| Formula | Symmetry | System | experiment | Method | Remark | Volume [Å³/atom] |
|---|---|---|---|---|---|---|
| wurtzite ZnTe | - | (0001) biaxial strain, ε = -0.5% | unstrained ZnTe (P63mc): volume 27.59 Å³/atom (diffraction) | MACE-MPA-0+D3(BJ) (machine-learned potential) | - | 28.5 |
| monoclinic CoPtSi2 | Pm, no. 6 | 6 GPa | - | PBEsol | - | 12.7 |
| PbSnSeTe | P4/mmm | - | - | AM05 | - | 30.3 |
| Co2NiGe6 | P-3m1 | - | - | PET-OMat-S (machine-learned potential) | - | 15.2 |
| orthorhombic Ba5P4 | Pnma, no. 62 | uniaxial strain ε = +0.8% along [001] | unstrained Ba5P4 (Pnma): volume 32.10 Å³/atom (diffraction) | CHGNet 0.3.0+D3(BJ) (machine-learned potential) | doubtful | 31.8 |
| tetragonal TiVFe2 | P4/mmm, no. 123 | (001) biaxial strain, ε = +2% | - | MACE-MPA-0 (machine-learned potential) | - | 12.7 |
| CuPt-ordered InGaSb2 | - | - | - | PBE+D3(BJ) | - | 32.4 |
| monoclinic HfZr5N6 | C2/m, no. 12 | uniaxial strain ε = +0.5% along [010] | - | PBEsol | - | 11.8 |
| orthorhombic AlB5P6 | Amm2, no. 38 | 0.5 GPa | - | PBE+D3(BJ) | - | 16.0 |
| monoclinic NaLi3Mn4O8 | C2/m, no. 12 | - | - | PBE+U | - | 9.9 |
| rhombohedral InAlSb2 | R3m, no. 160 | - | - | PET-OMat-S (machine-learned potential) | - | 33.3 |
| orthorhombic Fe3NiB2 | Fmm2, no. 42 | (001) biaxial strain, ε = +1% | - | PET-OMat-S (machine-learned potential) | - | 9.1 |
| rock-salt HfN | Fm-3m, no. 225 | 5 GPa | HfN (Fm-3m) at ambient pressure: volume 11.53 Å³/atom (diffraction) | LDA | - | 10.9 |
| orthorhombic Pb2O3 | Cmcm, no. 63 | - | Pb2O3 (P21/c): volume 15.28 Å³/atom (diffraction) | PBEsol | - | 15.1 |
| hexagonal Ge3Si3N8 | P-6, no. 174 | - | - | PBEsol | - | 11.4 |
| rhombohedral InGa2AlO6 | R3, no. 146 | uniaxial strain ε = -1.5% along [1-100] | - | PBEsol | - | 10.1 |
| trigonal GaSbBr | P-3m1, no. 164 | - | - | PBE+D3(BJ) | - | 26.3 |
| CdZnW2O8 | P2 | - | - | PBE | - | 12.3 |
| Ga4Al3As6P | I-4m2 | - | - | PBEsol | - | 22.4 |
| orthorhombic GeMoS4 | Imma, no. 74 | - | - | PET-MAD-S 1.6 (machine-learned potential) | - | 20.0 |
| rhombohedral HgZnTe2 | R3m, no. 160 | - | - | PBE | - | 33.6 |
| rhombohedral FePd | R-3m, no. 166 | (10-10) biaxial strain, ε = -3% | - | PET-OMat-S (machine-learned potential) | - | 13.5 |
| cubic NiSi2 | Fm-3m, no. 225 | uniaxial strain ε = -4.5% along [001] | unstrained NiSi2 (Fm-3m): volume 13.17 Å³/atom (diffraction) | PBE | - | 13.5 |
| cubic CaMgFeH6 | F-43m, no. 216 | (110) biaxial strain, ε = +1.5% | - | r²SCAN | - | 8.5 |
| rhombohedral NaCrO2 | R-3m, no. 166 | - | - | PBE | - | 12.6 |
| monoclinic Cu4In3GaO8 | P2/m, no. 10 | uniaxial strain ε = +1% along [100] | - | PET-OMAD-S (machine-learned potential) | - | 13.0 |
| rhombohedral MnBO3 | R-3c, no. 167 | - | - | PBE | - | 9.2 |
| tetragonal Fe2Co3Pt3 | P-4m2, no. 115 | - | - | EAM (force field) | - | 12.4 |
| trigonal TiSSe | P3m1, no. 156 | - | - | optB88-vdW | - | 21.2 |
| orthorhombic PbZn2SeTe2 | Imm2, no. 44 | - | - | PBEsol | - | 31.1 |
| hexagonal PbSi4C7 | P-6, no. 174 | uniaxial strain ε = -0.75% along [1-100] | - | PBE+D3(BJ) | - | 13.4 |
| rhombohedral Al4Hf2C5 | R-3m, no. 166 | - | - | PET-OMat-S (machine-learned potential) | - | 11.9 |